Calculated properties

r2SCAN meta-GGA run on Ca3N2 (C2/m) finished: bulk modulus = 75 GPa
r2SCAN meta-GGA run on Mo2GaB2 (I-4m2) finished: bulk modulus = 257 GPa
r²SCAN+rVV10 run on AsTe2 (C2/m) finished: bulk modulus = 26 GPa
r²SCAN+rVV10 run on NiB36N36 (P3m1) finished: bulk modulus = 142 GPa
r²SCAN+rVV10 run on In3SbSe6 (C2/m) finished: bulk modulus = 42 GPa
r2SCAN meta-GGA run on NaHf4GaPb2N2 (P63/mmc) finished: bulk modulus = 99 GPa
r2SCAN meta-GGA run on defect chalcopyrite HgGa2S4 finished: bulk modulus = 44 GPa; vs measured: bulk modulus 48.1 GPa (defect chalcopyrite, powder, high-pressure experiment)
r2SCAN meta-GGA run on CsSc3Te4 (R-3m) finished: bulk modulus = 42 GPa